Computed values

When Mg₂K₂Si₂O₇ [P3̄1m, No. 162] (at 3 gigapascals) is calculated with HSE06, the relative volume variation is -2.369 %.
When NbSi [Pm-3m] is calculated with PBEsol+DMFT, the largest paramagnetic-state d-shell local moment at long times is 0.104 Bohr magnetons, the largest instantaneous d-electron local moment is 1.738 Bohr magnetons and the quasiparticle mass enhancement factor m*/mb is 1.094.
We ran PBEsol on Au₂Nb₂TaHf₃ [I4mm, No. 107] and found that its density of states within about 0.4 eV of the Fermi energy is 0.915 states/eV per atom, its modulus of rigidity (Hill average) is 49.75 GPa, its VRH Young's modulus is 135.3 GPa, its maximum phonon frequency at Γ (simulation cell) is 199.2 1/cm, its mixing enthalpy with respect to P4/mmm Ta₂NbAu and P4/mmm Hf₂NbAu is -1.479 meV/atom and its polycrystalline Poisson's ratio ν (Hill average) is 0.360.
When BiCd₃ClI₂ [Pm, No. 6] is calculated with r2SCAN, the average volume per atom is 39.1 Å^3/atom.
When Zn₂PdTa₃ [P4/mmm, No. 123] is calculated with r2SCAN+D3(BJ)-ATM, the density of states within about 0.4 eV of the Fermi energy is 0.798 states/eV per atom.
When Al₅Nb₃ [Cmmm, No. 65] is calculated with r2SCAN, the average volume per atom is 16.3 Å^3/atom.
When TiNb5N3 [Cm] is calculated with r2SCAN, the calculated bandgap is 0.00 eV.
We ran r2SCAN on CdMgGe₂As₄ [I4̄, No. 82] (+1% uniaxial strain parallel to [100]) and found that its average volume per atom is 25.0 Å^3/atom.
We ran HSEsol on Ni₂PtSi₄ [R3̄m, No. 166] (at 3 gigapascals) and found that its average volume per atom is 13.0 Å^3/atom.
We ran GW (G0W0@HSE06) on AlN [F-43m] (+3% uniaxial strain along [001]) and found that its calculated minimum direct energy gap is 6.311 eV. Experimentally, AlN (F-43m) has a smallest direct gap of 5.93 eV (film, spectroscopic ellipsometry).
We ran r2SCAN+D3(BJ)-ATM on WLuBa₂O₆ [C2/m, No. 12] and found that its average volume per atom is 14.3 Å^3/atom.
When MgOBr [C2/m] is calculated with rVV10, the formation energy from the elements is -1.72 eV/atom.